{"formula": "chalcopyrite CaGeN₂", "xc": "r2SCAN", "net moment [μB per atom]": 0.00}
{"formula": "Ge2SeS", "sg": "P63mc", "xc": "HSE06", "calculated band gap [eV]": 0.49, "lab value": "Ge2SeS (alloy, Pnma): band gap = 1.28 eV (optical absorption)"}
{"formula": "gamma-Ag2WO4", "sg": "Fd-3m", "xc": "r2SCANh", "calculated least direct gap [eV]": 3.03, "calculated band gap with spin-orbit coupling [eV]": 2.95, "density [g/cm³]": 7.55, "energy above competing phases [meV/atom]": 11, "lab value": "band gap = 3.21 eV (powder, diffuse reflectance); Ag2WO4 (high-temperature, Pnn2): density = 7.88 g/cm³"}
{"formula": "Ag₂Fe₄Se₂S₅", "sg": "C2, No. 5", "xc": "r2SCAN", "largest atomic moment [μB]": 3.36, "magnetisation [T]": 0.00, "lead of parallel spins over the best other order [meV per magnetic atom]": -518}
{"formula": "Ba₂Mg₁₂Ru₃Sn₂", "sg": "R3̄m, No. 166", "xc": "r2SCAN", "density [g/cm³]": 4.31, "cohesive energy [eV/atom]": 2.75, "states at Fermi level [per eV per atom]": 0.37}
{"formula": "OsSi₄As₃P", "sg": "P1, No. 1", "xc": "HSE06", "calculated band gap [eV]": 2.01}
{"formula": "dicesium tetrabromocuprate", "sg": "Pnma, No. 62", "xc": "r2SCAN+rVV10", "volume [Å³ per atom]": 36.2, "lab value": "volume = 37.52 Å³/atom (diffraction)"}
{"formula": "ordered Hg₀.₅Cd₀.₅Se", "sg": "R3m, No. 160", "xc": "HSE06", "calculated least direct gap [eV]": 0.53}
{"formula": "BaMnO₂", "sg": "I4̄2d, No. 122", "xc": "r2SCAN", "density [g/cm³]": 5.65, "energy above competing phases [meV/atom]": 118, "cohesive energy [eV/atom]": 5.05}
{"formula": "Na₄Mn₃Si₂O₉", "sg": "P6̄2m, No. 189", "xc": "r2SCAN+U", "volume [Å³ per atom]": 14.7}
{"formula": "BaHfN₂", "sg": "P4/nmm, No. 129", "xc": "r2SCANh", "calculated least direct gap [eV]": 2.35, "density [g/cm³]": 7.99, "energy above competing phases [meV/atom]": -118, "lab value": "smallest direct gap = 2.18 eV (298 K, diffuse reflectance)"}
{"formula": "CoPdS₂Br₂", "sg": "P3̄m1, No. 164", "xc": "r2SCAN+rVV10", "energy of formation [eV per atom]": -0.42}
{"formula": "Sr2LaTi2O7", "sg": "I4mm", "xc": "r2SCAN", "density [g/cm³]": 5.55, "energy above competing phases [meV/atom]": -1, "cohesive energy [eV/atom]": 6.50, "states at Fermi level [per eV per atom]": 0.16}
{"formula": "KF₃", "sg": "I4/mcm, No. 140", "xc": "r2SCAN+rVV10", "shear modulus [GPa]": 11, "Young's modulus [GPa]": 29}
{"formula": "Na2ZrF6", "sg": "P-31m", "xc": "an optimally tuned hybrid (PBE-based, with a spin-orbit correction)", "calculated excess of the least direct gap over the band gap, by the optimally tuned hybrid [eV]": 0.03}
{"formula": "Ba₂CuTaO₆", "sg": "Fm3̄m, No. 225", "xc": "PBE", "volume [Å³ per atom]": 13.5}
{"formula": "Co₂NiGe₂", "sg": "P6̄m2, No. 187", "xc": "r2SCAN", "energy of formation [eV per atom]": -0.07}
{"formula": "defect chalcopyrite HgAl₂Te₄", "xc": "HSE06", "calculated band gap [eV]": 1.96}
{"formula": "Cd₂AuScTe₄", "sg": "R3̄m, No. 166", "xc": "HSE06", "calculated least direct gap [eV]": 1.85}
{"formula": "Lu₃Ga₂B₃O₁₂", "sg": "Ia3̄d, No. 230", "xc": "PBE0", "calculated least direct gap [eV]": 5.57, "density [g/cm³]": 7.92, "energy above competing phases [meV/atom]": 142}
{"formula": "NaPS₃", "sg": "Cc, No. 9", "xc": "r2SCAN", "calculated least direct gap [eV]": 3.04}
{"formula": "Ba2CoO4", "sg": "Cmcm", "xc": "r2SCAN", "largest atomic moment [μB]": 2.93, "magnetisation [T]": 0.00, "lead of parallel spins over the best other order [meV per magnetic atom]": -8, "lab value": "Ba2CoO4 (P21/c): ordered moment = 2.69 μB (for Co, at 5 K, by neutron diffraction, on a single crystal)"}
{"formula": "Li₁₅Sn₂Si", "sg": "P6/mmm, No. 191", "xc": "r2SCAN", "shear modulus [GPa]": 23, "Young's modulus [GPa]": 54}
{"formula": "LaGeAsO₆", "sg": "P312, No. 149", "xc": "r2SCAN", "energy of formation [eV per atom]": -2.30}